Computed values

MgZnO2 (P3m1) | HSE06+BSE | refractive index at 589 nm with excitons 1.962
La2LiZnSi2 (P-6m2), keeping the La2CuZnSi2 lattice | r²SCAN | mean distance to the nearest neighbour 2.682 Å | mean distance from the Li site to its 3 nearest neighbours 2.422 Å
Mg3Hg4S5Se2 (R3m) | GGA-PBEsol | bulk modulus 56 GPa
W (Pm-3n), +1% strain along [110], no Poisson relaxation | r²SCAN (remark: without LO-TO splitting) | highest zone-center phonon 246 cm⁻¹
CdSnGeZnO4 (Pm), +4.5% shear deformation between [010] and [001] | r²SCAN | mean distance to the nearest neighbour 1.999 Å | shortest distance from Ge to its first shell of neighbours 1.932 Å | longest distance from Ge to its first shell of neighbours 2.577 Å
Rb2PbCd2S4 (C2/m) | HSE06 | volume 29 Å³ per atom
AlTaO4 (F-43m) | MACE-MPA-0+D3(BJ) (machine-learned potential) | formation energy -3.0 eV per atom
CaCo2Si2 (I4/mmm), -2.4% equibiaxial strain in (001) | PET-MAD-S 1.6 (machine-learned potential) | energy relative to the unstrained cell 13.76 meV/atom | mean in-plane stress, positive in tension -6.332 GPa
Ti2MoSi (Ama2) | PET-MAD-S 1.6 (machine-learned potential) (remark: without LO-TO splitting) | highest zone-center phonon 329 cm⁻¹
CaF2-type FeSi2, +1.2% equibiaxial strain in (001) | HSE06 | volume 13 Å³ per atom; vs expt.: unstrained FeSi2 (P4/mmm): volume = 12.47 Å³/atom (diffraction)
Ta6Mn4CoPd (I4/mmm) | WC | density of states within about 0.4 eV of the Fermi level 0.755 states/eV per atom | spin polarisation near the Fermi level 3.49 % | largest spin moment on one atom 1.260 μB
AcAlTe2 (P2_1/m) | GGA-PBEsol (remark: doubtful) | mean electronic relative permittivity 15.53 | long-wavelength refractive index (mean over directions) 3.941